First-principles data

According to SevenNet-l3i5 (machine-learned potential), YNiCuZn [R3m] has an enthalpy of formation of -0.34 eV per atom. According to SevenNet-0 (machine-learned potential), VIrNi [P63/mmc, no. 194] has a wavenumber of the lowest-lying optical phonon at the Brillouin zone centre (negative if imaginary) of 50.36 1/cm. At the DFT-HSE06 level, ZnCrF6 [R-3, no. 148] (remark: without LO-TO splitting) shows a highest phonon wavenumber at q = 0 (without LO–TO splitting) of 670 1/cm. At the PET-OMAD-S (machine-learned potential) level, ZrTi2AgN [P4/mmm, no. 123] (+1% axial strain in the [110] direction) shows a wavenumber of the lowest-lying optical phonon at the Brillouin zone centre (negative if imaginary) of 121.7 1/cm. At the DFT-HSE06 level, Hf3NbCN3 [Immm, no. 71] shows a computed energy gap of 0.00 eV. At the DFT-PBEsol level, Sc2SiTe [R-3m, no. 166] (+1% equibiaxial strain in (10-10)) shows a near-Fermi-level density of states (DOS, window half-width ≈ 0.2 eV) of 0.226 states/eV per atom, an average electron speed at the Fermi level of 5.531 10⁵ m/s, a strain energy per atom of 1.737 meV/atom and a half-trace of the in-plane stress tensor (compression negative) of 1.205 GPa. According to AM05, Cs2KIrBr6 [Fm-3m, no. 225] has an atomic volume of 35.8 Å3/atom. According to r²SCAN+D3(BJ), Zn2Cl3Br [Pmm2, no. 25] has a unit-cell parameter a of 3.696 Å, a b-axis length of 3.741 Å, a c-axis lattice parameter of 10.80 Å, a calculated density of 3.525 g/cm^3 and a mean NN distance of 2.300 Å. At the PET-OMAD-S (machine-learned potential) level, chalcopyrite silver gallium selenide [I-42d, no. 122] shows an atomic volume of 24.3 Å3/atom. In the lab, it shows a volume of 24.42 Å³/atom (diffraction). At the r²SCAN+rVV10 level, MnSnF6 [P-1] (on the lattice of CuSnF6) shows a net spin moment of 0.62 μB per atom. At the DFT-HSE06 level, Na2AcYS4 [P2/m] (at 1.5 GPa) shows a computed minimum direct band gap of 3.401 eV. At the DFT-r2SCAN level, Sn3GeO8 [P-4m2] shows a wavenumber of the lowest-lying optical phonon at the Brillouin zone centre (negative if imaginary) of 53.90 1/cm, a relative permittivity εr (electronic contribution, averaged over directions) of 3.801, a direction-averaged n(0) of 1.950 and a birefringence Δn (ne − no) of 0.021. At the MS2 level, Zr3Ga [Pm-3m, no. 221] shows a near-Fermi-level density of states (DOS, window half-width ≈ 0.2 eV) of 0.711 states/eV per atom and an average electron speed at the Fermi level of 3.602 10⁵ m/s. According to DFT-r2SCAN, Ga3NP2 [I-4m2, no. 119] (-3% axial strain in the [001] direction) has a strain energy per atom of 5.225 meV/atom and a longitudinal stress in uniaxial tension (+) or compression (−) of -3.154 GPa. According to DFT-r2SCAN, Ti3WC2As2 [P3m1, no. 156] (remark: doubtful) has a basal-plane resistivity due to electron-phonon scattering at 300 K of 40.23 μΩ·cm, an e-ph resistivity at 300 K (I ∥ c) of 39.51 μΩ·cm, a λep of 0.169 and an electronic MFP λe (T = 300 K) of 10.93 nm. At the PET-OMat-S (machine-learned potential) level, Sc2HfZnN [P4/mmm] (remark: without LO-TO splitting) shows a highest phonon wavenumber at q = 0 (without LO–TO splitting) of 554 1/cm.